* In2Ga2SSe3 in P3m1: DFT (LDA) V/N 25 Å³ per atom
* In2GaP3 in Imm2, No. 44: DFT-PBEsol V/N 24 Å³ per atom
* ScInN2 in P3m1, -2% biaxial strain in the (0001) plane: revPBE+D3(BJ)-ATM V/N 15 Å³ per atom
* V6O7F5 in Amm2, Amm2 order with 62% unlike pairs: DFT-PBEsol V/N 10 Å³ per atom
* GeSi3 in P-4m2, No. 115: WC V/N 21 Å³ per atom
* BaAl2HfO6 in R32: DFT-PBEsol V/N 11 Å³ per atom
* InAlPSb in Pmm2, No. 25: LAK V/N 28 Å³ per atom
* GdLa2Cd2As6 in C2/m, No. 12: PBE+U V/N 24 Å³ per atom
* B2 TiRu: DFT-PBEsol V/N 14 Å³ per atom [experiment: volume 14.47 Å³/atom (diffraction)]
* LuScAl2O6 in P4/mmm, No. 123: MACE-MPA-0 (machine-learned potential) V/N 10 Å³ per atom
* CaMnS3 in P6_3mc, No. 186: MACE-MPA-0 (machine-learned potential) V/N 20 Å³ per atom
* spinel zinc thiochromite, magnetic moments reversed on every other (001) plane: DFT-PBE V/N 18 Å³ per atom [experiment: ZnCr2S4 (Fd-3m): volume 17.78 Å³/atom (diffraction)]
* RuCoNi2Al4 in R-3m, No. 166, ε_biax = -1.6% in the (0001) plane: PET-OMat-S (machine-learned potential) V/N 12 Å³ per atom
* BaSrHf2O6 in P4/mmm, No. 123, under uniaxial strain of +1% in the [010] direction: DFT-r2SCAN V/N 14 Å³ per atom
* Pb3NP in Pm-3m, No. 221: DFT-PBE V/N 25 Å³ per atom
* YNi2Al3 in P6/mmm, No. 191, ε_biax = -3% in the (11-20) plane: DFT-PBEsol V/N 15 Å³ per atom
* benitoite-type BaTiSi3O9: DFT-PBEsol V/N 14 Å³ per atom [experiment: volume 13.31 Å³/atom (diffraction)]
* ZnGeN2 in R-3m, +1.5% biaxial strain in the (10-10) plane: PET-OMAD-S (machine-learned potential) V/N 10 Å³ per atom [experiment: unstrained ZnGeN2 (Pna21): volume 11.40 Å³/atom (diffraction)]
* GaAlN2 in P3m1, at 20 GPa: DFT (LDA) V/N 10 Å³ per atom
* ScPb2PS6 in Fm-3m, No. 225: optB86b-vdW V/N 21 Å³ per atom
* Cs2LiFeF6 in P-3m1: AM05 V/N 18 Å³ per atom
* SnGe3 in P-6m2, No. 187, ε_biax = -2% in the (0001) plane: PET-MAD-S 1.6+D3(BJ) (machine-learned potential) V/N 25 Å³ per atom
* Zr4AgCu in C2/m, No. 12, under uniaxial strain of +2.25% in the [010] direction: DFT-PBEsol V/N 20 Å³ per atom
* La4BiSb3 in Pm-3m, No. 221: DFT-r2SCAN V/N 36 Å³ per atom
* Pt2NiGe2 in Amm2, No. 38, under uniaxial strain of -0.5% in the [100] direction: MACE-MPA-0 (machine-learned potential) V/N 15 Å³ per atom
* HfTiSnSiO8 in I-4m2: DFT-r2SCAN V/N 11 Å³ per atom
* Fe2CoNi in P-6m2: SevenNet-0 (machine-learned potential) V/N 11 Å³ per atom
* WMoN2 in P3m1, No. 156, ε_biax = -1% in the (0001) plane: SevenNet-0 (machine-learned potential) V/N 10 Å³ per atom
* HfMoGe2 in Immm, No. 71: MACE-MPA-0 (machine-learned potential) V/N 17 Å³ per atom
* La2ScTiO6 in P4/mmm, No. 123: DFT (LDA) V/N 12 Å³ per atom
* skutterudite NiSb3, ε_biax = -0.5% in the (110) plane: MACE-MPA-0 (machine-learned potential) V/N 25 Å³ per atom
* VPt2Si3 in Pmc2_1, No. 26: PET-OMat-S (machine-learned potential) V/N 15 Å³ per atom